Calculated properties

crystal	symmetry	case	method	remark	result	experiment
PtIrGeSi	#6	-	SevenNet-0 (machine-learned potential)	-	lowest optical phonon at the zone centre (negative if imaginary) 30.73 cm⁻¹	-
TaMnPd6	P4/mmm	-	GGA-PBEsol	-	elastic constant C11 345.4 GPa; elastic constant C12 104.2 GPa; elastic constant C13 165.6 GPa; elastic constant C33 300.3 GPa; elastic constant C44 127.4 GPa; Poisson's ratio (Hill average) 0.301	-
MgCdZn4Se6	#156	-	RS-DDH	-	theoretical smallest direct gap 2.091 eV	-
Mg3ZnPb2S4Se2	#1	+0.75% biaxial strain in the (001) plane	HSE06 hybrid DFT	-	longest distance from Mg to its first shell of neighbours 2.624 Å; strain normal to the (001) plane -0.922 %	-
Zr3CuAs	#63	-	r2SCAN meta-GGA	doubtful: it relaxed to a cell whose proportions differ from the given one's by over 8%	volume 20.6 Å³/atom	-
Fe3Pt4Al	Pmmm	-	GGA-PBEsol	-	net moment 1.20 μB/atom	-
Cr2TaZrC4	#10	on the lattice of Cr2TaNbC4	vdW-DF2	-	net moment 0.42 μB/atom	-
Pb3HgTe4	#123	at 8 GPa	vdW-DF-cx	-	volume 28.8 Å³/atom	-
ordered SrS0.2Se0.8	#71	-	SevenNet-0 (machine-learned potential)	-	energy of formation -2.08 eV/atom	-
Ag2HfSe3	#36	-	HSE06 hybrid DFT	-	theoretical band gap 1.53 eV	-
ScAgSe2	#156	-	GGA-PBEsol	-	theoretical band gap 0.97 eV	-
CaZrTi2O7	#5	-	MACE-MPA-0+D3(BJ) (machine-learned potential)	without LO-TO splitting	top optical phonon 804 cm-1	-
δ′-Ti2N	I41/amd	+1.2% uniaxial strain along [001]	WC	-	volume 12.5 Å³/atom	unstrained Ti2N (I41/amd): volume 12.58 Å³/atom (diffraction)
Ti3Nb	#59	+2.25% shear strain between [100] and [010]	r2SCAN meta-GGA	-	density of states within about 0.2 eV of the Fermi level 1.189 states/eV per atom; energy relative to the unstrained cell 1.056 meV/atom; shear stress 0.831 GPa	-
Tm2PdPtP2	#115	-	GGA-PBEsol	-	density 9.902 g/cm³; mean distance to the nearest neighbour 2.654 Å; lattice constant a 4.366 Å; lattice constant c 6.169 Å; mean distance from the P site to its 4 nearest neighbours 2.673 Å	-
Ba2SnTe3	C2/c	-	GLLB-SC	-	mean electron mass 0.30 m_e	-